DFT results

LDA gives orthorhombic Mg<sub>3</sub>SeTe<sub>2</sub> (Imm2, #44) a calculated minimum direct band gap of 1.971 eV.

r2SCAN predicts that tetragonal CdHgTe<sub>2</sub> (P4/mmm, #123) (-0.75% uniaxial strain along [001]) has a mean density of states in a window of roughly ±0.2 eV centred on E<sub>F</sub> of 0.405 states/eV per atom.

PBE+U predicts that tetragonal Li<sub>4</sub>GdCu<sub>5</sub>Cd<sub>2</sub> (P4/mbm, #127) has a ΔH<sub>f</sub> of -0.08 eV per atom.

PBEsol gives tetragonal LuIn<sub>2</sub>Ga (P4/mmm, #123) (+0.8% uniaxial strain along [100]) a mean density of states in a window of roughly ±0.2 eV centred on E<sub>F</sub> of 0.397 states/eV per atom, a Fermi velocity averaged over the Fermi surface of 7.497 10⁵ m/s and a stress along the uniaxial loading direction (positive for tension) of 0.608 GPa.

HSE06@PBE gives In5AlP6 (Pm) (+1% biaxial strain in the (001) plane) a calculated E<sub>g</sub> of 1.35 eV.

BLYP predicts that tetragonal SrZrO<sub>3</sub> (I4/mcm, #140) (+0.8% uniaxial strain along [001]) has a V/N of 14.7 Å3/atom. Experiment gives unstrained SrZrO3 (Pnma) a volume of 13.79 Å³/atom (diffraction).

HSE06@PBE predicts that monoclinic SnCO<sub>4</sub> (C2/m, #12) has a calculated E<sub>g</sub> of 3.23 eV.

GFN1-xTB (tight binding) gives monoclinic SnSi<sub>4</sub>Ge<sub>5</sub> (Cm, #8) (+3.6% biaxial strain in the (010) plane) (remark: doubtful: the gap is so narrow that the bands may be crossed or inverted) a calculated minimum direct band gap of 0.414 eV.

r2SCAN predicts that calcite-type manganese(II) carbonate (-1% biaxial strain in the (10-10) plane) (remark: doubtful) has a hole effective mass m<sub>h</sub>* harmonically averaged over directions of 3.700 m_0.

GFN1-xTB (tight binding) predicts that In5P2As3 (R3m) (-1.5% biaxial strain in the (11-20) plane) has a ΔE vs. the undeformed cell of 3.165 meV per atom and an average in-plane normal stress (+ tensile, − compressive) of -1.222 GPa.

PET-OMAD-S (machine-learned potential) gives tetragonal InGa<sub>2</sub>As<sub>3</sub> (I-4m2, #119) (+2.4% biaxial strain in the (001) plane, other dimensions held) a ΔE vs. the undeformed cell of 10.82 meV per atom and an average in-plane normal stress (+ tensile, − compressive) of 2.809 GPa.

vdW-DF-cx predicts that rhombohedral Mg<sub>2</sub>SnGeO<sub>6</sub> (R3, #146) (remark: doubtful: it includes the strain energy of another functional's geometry) has a ΔH<sub>f</sub> of -2.30 eV per atom.

PBEsol predicts that tetragonal SnZrSi<sub>2</sub>O<sub>8</sub> (I-4m2, #119) has a C13 of 146.6 GPa, a C33 of 449.6 GPa, a C44 of 94.74 GPa, a ν<sub>H</sub> of 0.303, a longitudinal acoustic velocity (polycrystalline average) of 8.169 km/s and a transverse wave speed c<sub>T</sub> in a polycrystalline solid of 4.346 km/s.

LDA gives monoclinic TaMo<sub>5</sub>N<sub>6</sub> (C2/m, #12) (+1% biaxial strain in the (001) plane) a mean density of states in a window of roughly ±0.4 eV centred on E<sub>F</sub> of 0.412 states/eV per atom, a ΔE vs. the undeformed cell of 4.119 meV per atom and an average in-plane normal stress (+ tensile, − compressive) of 7.227 GPa.

PW91 gives tetragonal RhPtAl<sub>2</sub> (P4/mmm, #123) (-1.5% biaxial strain in the (001) plane) a V/N of 14.0 Å3/atom.

MACE-MPA-0 (machine-learned potential) predicts that hexagonal GaSb (P-6m2, #187) has a V/N of 23.8 Å3/atom.

HSEsol predicts that orthorhombic Bi<sub>2</sub>O<sub>3</sub> (Fdd2, #43) has a calculated minimum direct band gap of 2.862 eV. As measured, Bi2O3 (β, tetragonal, P-421c) has a band gap of 2.58 eV.

RPBE predicts that rhombohedral Ba<sub>2</sub>BiTaO<sub>6</sub> (R-3, #148) (remark: doubtful: it includes the strain energy of another functional's geometry) has a ΔH<sub>f</sub> of -2.37 eV per atom.

PBE gives GdN (Fm-3m) (-0.5% biaxial strain in the (110) plane) (remark: without LO-TO splitting) an ω<sub>max</sub>(Γ) of 148 cm-1.

revPBE gives Ga2AlAs3 (Imm2) (+2% biaxial strain in the (001) plane, other dimensions held) a conduction-band effective mass of 0.05 m_0.

PBEsol gives orthorhombic Ni<sub>2</sub>GeSi (Pmm2, #25) (+1% biaxial strain in the (001) plane) (remark: doubtful) a ΔE vs. the undeformed cell of 2.223 meV per atom.

PBE gives InGaPAs (Pmn21) (+2% biaxial strain in the (001) plane) a ΔE vs. the undeformed cell of 5.483 meV per atom and an average in-plane normal stress (+ tensile, − compressive) of 1.733 GPa.

PBE predicts that FeAl (Pm-3m) (+0.8% biaxial strain in the (001) plane) has a lowest Γ-point phonon frequency excluding acoustic modes (imaginary reported as negative) of 339.7 cm-1.

rev-vdW-DF2 predicts that tetragonal CoSbO<sub>3</sub> (P4mm, #99) (-1.6% biaxial strain in the (001) plane) has a V/N of 12.3 Å3/atom.

LDA gives CaMnSnO4 (Imma) (+3% uniaxial strain along [100]) (remark: doubtful) a mean density of states in a window of roughly ±0.4 eV centred on E<sub>F</sub> of 0.161 states/eV per atom and a DOS spin polarization near E<sub>F</sub> of 58.55 %.

r2SCAN gives monoclinic PbZn<sub>5</sub>S<sub>3</sub>Se<sub>3</sub> (Cm, #8) a Zn-site bond length averaged over the 4 nearest neighbours of 2.427 Å.

PBE+U predicts that cubic K<sub>6</sub>MnCl<sub>8</sub> (Fm-3m, #225) has a calculated E<sub>g</sub> of 4.18 eV.

PBE gives monoclinic TaVO<sub>5</sub> (Cm, #8) a ΔH<sub>f</sub> of -2.57 eV per atom.

HSEsol gives a sheet of TlGaSSe (remark: doubtful) a valence band maximum below the vacuum level of 5.82 eV.

MACE-MPA-0 (machine-learned potential) predicts that LaLuAl2O6 (R32) (remark: without LO-TO splitting) has an ω<sub>max</sub>(Γ) of 739 cm-1.

SevenNet-0 (machine-learned potential) gives monoclinic Ti<sub>2</sub>GeSi<sub>3</sub> (C2, #5) a V/N of 14.7 Å3/atom.

PBE+SOC gives rhombohedral AlBNAs (R3m, #160) (remark: doubtful: the gap is so narrow that the bands may be inverted) a hole effective mass m<sub>h</sub>* harmonically averaged over directions of 0.311 m_0.